Simulation summary

We ran r2SCAN+D3(BJ) on ReO3-type AlF₃ (-2% biaxial strain in the (001) plane) (remark: doubtful) and found that its hole conductivity effective mass (directional harmonic mean) is 2.246 m_e. We ran DFT-PBE on WVO4 (Cmmm) (+1.2% uniaxial strain along [100]) and found that its cell volume per atom is 10.9 Å³/atom. When Sr2MnFeO6 (P4/mmm) is calculated with DFT-PBE, the highest spin moment of any atom is 2.880 μ_B. When MoW₆ (Fmmm, #69) is calculated with DFT-PBEsol, the maximum first-shell bond length around tungsten is 2.735 Å. We ran DFT-PBEsol on W₂CdMgO₈ (P2, #3) (+1.2% uniaxial strain along [001]) and found that its electron effective mass m* is 2.53 m_e. When In₅GaN₆ (Amm2, #38) is calculated with PET-MAD-S 1.6 (machine-learned potential), the lowest optical-branch frequency at the BZ center (negative for an imaginary mode) is -276.2 cm-1. When Al₁₀MoW (P312, #149) (+1% uniaxial strain along [1-100]) is calculated with DFT-PBE, the avg. transverse strain εT is -0.203 %. When Sr3ZnFe2O6 (P4/mmm) is calculated with SevenNet-l3i5 (machine-learned potential), the elastic constant C44 is 33.12 GPa. We ran RPBE on InGaSe2 (I222) and found that its cell volume per atom is 28.6 Å³/atom. When WNb₄Si₅ (R3̄m, #166) (on the lattice of Hf4WSi5) is calculated with DFT-PBEsol, the density of states within about 0.2 eV of the Fermi energy is 0.695 states/eV per atom. Experiment gives AgSbS2 (C2/c) a volume of 23.17 Å³/atom (diffraction). When AgSbS₂ (R3m, #160) is calculated with DFT (r2SCAN), the cell volume per atom is 23.6 Å³/atom. When Co3NiSi4 (R3) (+2% biaxial strain in the (11-20) plane) is calculated with DFT-PBEsol, the c is 7.802 Å, the ρ is 6.605 g/cm3, the average nearest-neighbour interatomic distance is 2.309 Å, the distance from cobalt to the closest atom in its first coordination shell is 2.292 Å, the maximum first-shell bond length around cobalt is 2.782 Å and the ε⊥ (normal to the (112̄0) plane) is -1.462 %. Experimentally, unstrained NbPO5 (P4/n) has a volume of 11.97 Å³/atom (diffraction). When high-temperature tetragonal NbPO₅ (-1% biaxial strain in the (001) plane) is calculated with PET-OMat-S (machine-learned potential), the cell volume per atom is 12.6 Å³/atom. We ran DFT-PBEsol on TaZr₂HfO₈ (P4̄m2, #115) (-3% biaxial strain in the (100) plane, other dimensions held) (remark: doubtful) and found that its density of states within about 0.4 eV of the Fermi energy is 0.297 states/eV per atom. We ran PET-OMAD-S (machine-learned potential) on Mo₃W₂ (C2/m, #12) (-1% uniaxial strain along [001]) and found that its cell volume per atom is 15.4 Å³/atom. We ran SevenNet-0 (machine-learned potential) on ReCrSr₂O₆ (Fm3̄m, #225) (-1.2% biaxial strain in the (110) plane) and found that its strain energy per atom is 1.794 meV atom⁻¹ and its mean biaxial stress (tension positive) is -2.117 GPa. We ran PBE0 on TaLaSr₂O₆ (R3̄, #148) and found that its calculated energy gap is 5.94 eV. We ran DFT-PBEsol on L12 Rh₃Th and found that its density of states within about 0.2 eV of the Fermi energy is 0.853 states/eV per atom, its average Fermi velocity is 4.571 10⁵ m/s, its GH is 86.78 GPa, its E_Hill is 226.8 GPa, its elastic constant C11 is 293.8 GPa and its elastic constant C12 is 145.9 GPa. When Mo₂S₃Se (P2/m, #10) is calculated with PET-MAD-S 1.6+D3(BJ) (machine-learned potential), the energy difference ΔE with respect to the Pmm2 ordered configuration is -0.331 meV atom⁻¹. When Pt₃PdSiGe₃ (Pm, #6) is calculated with DFT (r2SCAN), the calculated energy gap is 0.00 eV. In the lab, unstrained Bi2Se3 (Pnma) shows a volume of 28.11 Å³/atom (diffraction). When Bi2Se3 (Pnma) (-4.5% biaxial strain in the (010) plane) is calculated with DFT (LDA), the cell volume per atom is 25.7 Å³/atom. We ran PBE+D3(BJ) on In₂SeS (P6̄m2, #187) (-0.5% uniaxial strain along [11-20]) and found that its cell volume per atom is 27.8 Å³/atom. We ran DFT-PBE on Al₂CuPt₂ (P3m1, #156) (remark: doubtful: it includes the strain energy of another functional's geometry) and found that its formation energy from the elements is -0.64 eV per atom. We ran DFT (r2SCAN) on Ni₂Co (P3̄m1, #164) (+2.25% shear strain between [1-100] and [0001]) and found that its average nearest-neighbour interatomic distance is 2.454 Å, its distance from nickel to the closest atom in its first coordination shell is 2.454 Å and its maximum first-shell bond length around nickel is 2.504 Å.